nickel thiogallate in C2/m by BEEF-vdW → magnetic moment per atom 0.00 μB per atom
Mo2GaC in P-6m2 by PET-OMAD-S (machine-learned potential) → bulk modulus K 213 GPa
Cd3 S2 Te4 Zn3 in P3m1 by r²SCAN (remark: without LO-TO splitting) → highest Γ-point phonon frequency 313 cm⁻¹
lithium iodate in Pmn2_1 by GW (G0W0@r²SCAN) → computed minimum direct band gap 4.768 eV, median optical excitation energy 8.673 eV
C40 CrSi2 in P6222, -1.5% biaxial strain in the (0001) plane by LDA → ΔE vs. the undeformed cell 7.938 meV per atom, ⟨σ_∥⟩ (tension positive) -7.633 GPa
Cu1 Li2 P1 in F-43m by r²SCAN → heat of formation -0.58 eV/atom
Ga2Te5 in I4/m, -1.2% uniaxial strain along [001] by PBEsol → ΔE vs. the undeformed cell 0.850 meV per atom, uniaxial stress (+ tensile, − compressive) -0.755 GPa
Al3 In1 Sb4 in Cm by PET-OMat-S (machine-learned potential) → lowest zone-center optical phonon frequency (negative if imaginary) 38.00 cm⁻¹
EuMn2P2 in P-3m1, on the lattice of EuMn2As2 by HSE12s (remark: doubtful) → computed VBM–CBM gap 0.48 eV; vs measured: unstrained EuMn2P2 (trigonal CaAl2Si2-type, P-3m1): band gap 0.68 eV (single crystal, 300 K, FTIR transmission)
Br1 Cl2 La1 in R-3m by HSE06+D3 → computed VBM–CBM gap 4.60 eV
Hf3 Rh1 in Fm-3m by HSE06 → V/N 19.1 A^3/atom
Ni2 Pd1 Ru1 Si8 in P4/mmm by PET-OMat-S (machine-learned potential) → bulk modulus K 147 GPa
wurtzite GaN in P63mc by PBEsol → orientation-averaged phonon thermal conductivity at 300 K 220.6 W m⁻¹ K⁻¹, lattice contribution to the thermal conductivity normal to the c axis at 300 K 222.1 W m⁻¹ K⁻¹, phonon thermal conductivity along the c-axis at 300 K 217.6 W m⁻¹ K⁻¹, κ_l,avg (300 K, no isotope scattering) 296.9 W m⁻¹ K⁻¹; vs measured: thermal conductivity 2.3 W/(cm K) (wurtzite, 298 K), thermal conductivity 2 W/(cm K), or 200 W/(m K) (single crystal, 1e+18 carriers per cm³, in the basal plane, 298 K, n-type, laser flash), thermal conductivity 200 W/(m K) (along c)
Hf2SnVSe8 in P3m1 by HSE06 → magnetic moment per atom 0.08 μB per atom
Ge1 Si5 in Imm2, at 2 GPa by Tersoff (force field) → V/N 20.0 A^3/atom
Al1 Pt2 Ti3 in P4/mmm by HSEsol → DOS within ~0.2 eV of E_F 0.735 states/eV per atom, G_Hill 81.84 GPa, E_Hill 214.2 GPa, c11 263.4 GPa, c12 175.1 GPa, c13 126.5 GPa
Ag2 Al3 Hf1 Ni1 Ti2 in Amm2 by r²SCAN+rVV10 → computed VBM–CBM gap 0.00 eV
scheelite-type YVO4 in I41/a, -3% biaxial strain in the (100) plane by MACE-MPA-0+D3(BJ) (machine-learned potential) → V/N 11.8 A^3/atom; vs measured: unstrained YVO4 (I41/amd): volume 13.28 Å³/atom (diffraction)
Ag3 Al2 La1 in P6/mmm by rev-vdW-DF2 → DOS within ~0.2 eV of E_F 0.603 states/eV per atom
Al6 B1 In1 N8 in P3m1 by PBEsol → lowest zone-center optical phonon frequency (negative if imaginary) 61.71 cm⁻¹
Ti4CuGa in I422 by PBEsol → DOS within ~0.2 eV of E_F 1.293 states/eV per atom, G_Hill 37.94 GPa, E_Hill 103.8 GPa, c11 176.1 GPa, c12 97.90 GPa, c13 112.9 GPa
InSb3SeTe5 in Pm by vdW-DF3-opt2 → V/N 31.2 A^3/atom
F1 Te1 Y1 in P6_3mc by HSE06 → computed minimum direct band gap 2.284 eV
Ca1 Ni1 Se2 in Cmcm by HSE06 (remark: without LO-TO splitting) → highest Γ-point phonon frequency 315 cm⁻¹